A (001) slab of NbRhPt₃ (space group Cmcm) (5.8 Å film) was studied in HSE06 hybrid DFT (remark: doubtful: it includes the strain energy of another functional's geometry), where its E_surf equals 2.58 J/m².

Within DFT (PBEsol), a (110) slab of Co₃GaAl₂ (space group P4/mmm) (4.0 Å film) is found to have a mean nearest-neighbour distance of 2.458 Å, a vertical distance between the film's topmost and bottommost nuclei of 2.621 Å and a shortest interatomic contact of 2.454 Å.

Within r2SCAN+D3(BJ), a (110) slab of MgYAuCu (space group F4̄3m) (7.1 Å film) is found to have a vacuum work function of 3.33 eV.

A (100) slab of MnNi₃ (space group I4/mmm) (7.0 Å film) was studied in DFT (PBEsol), where its net spin moment equals 1.27 μ_B/atom.

Within DFT (PBEsol), Ni₂B (space group Fm3̄m) (remark: without LO-TO splitting) is found to have a maximum zone-center phonon frequency (no LO-TO splitting) of 526 1/cm.

A (010) slab of Cd₃Zn₂S₃Te₂ (space group Cm) (4.2 Å film) was studied in HSE06 hybrid DFT, where its theoretical bandgap equals 3.16 eV.

Within rMGGAC, a (112̄0) slab of 1T-PdSe₂ (space group P3̄m1) (5.6 Å film) is found to have a vacuum work function of 5.48 eV. In the lab, PdSe2 (puckered pentagonal layered, Pbca) shows a work function of 4.88 eV (film, 20 layers, Kelvin probe force microscopy).

A (100) slab of Ir₈Cu (space group I4/mmm) (16.2 Å film) was studied in HISS (remark: doubtful: it includes the strain energy of another functional's geometry), where its E_surf equals 3.36 J/m².

TiIr₂ (space group Fd3̄m) was studied in vdW-DF2, where its density of states within about 0.4 eV of the Fermi energy equals 1.280 states/eV per atom.

A neutral C interstitial in Ba2Pd6SiP (space group R-3m) (30-atom cell) was studied in DFT (PBEsol), where its density of states within about 0.4 eV of the Fermi energy equals 0.354 states/eV per atom.

Within r2SCAN meta-GGA, a (100) slab of Ru₂CoNiAl₄ (space group I4/mmm) (8.3 Å film) is found to have a mean nearest-neighbour distance of 2.472 Å, a vertical distance between the film's topmost and bottommost nuclei of 6.307 Å and a shortest interatomic contact of 2.388 Å.

Within MACE-MPA-0 (machine-learned potential), Hf₃TiNi₄Si₄ (space group P4̄3m) is found to have a B_0 of 158 GPa.

Al2Ga4P5As (space group P1) was studied in r2SCAN+D3(BJ)-ATM, where its cell volume per atom equals 20.5 Å³ per atom.

Within DFT-LDA, Ir₆CoGa₅ (space group Immm) is found to have a density of states within about 0.4 eV of the Fermi energy of 0.600 states/eV per atom, a spin polarisation of the electronic states near the Fermi level of -44.03 % and a maximum site-projected spin moment of 1.617 Bohr magnetons.

A thin (110)-oriented layer of Cs₂Rh₂NiS₄ (about 8 Å thick (on the ordered crystal's own axes), with Te for the outermost S) was studied in HSE06 hybrid DFT (remark: doubtful), where its VBM depth below vacuum equals 3.79 eV.

A (110) slab of HfSnS₃Se (space group Imm2) (15.6 Å film) was studied in HSE06 hybrid DFT, where its theoretical lowest direct bandgap equals 1.456 eV.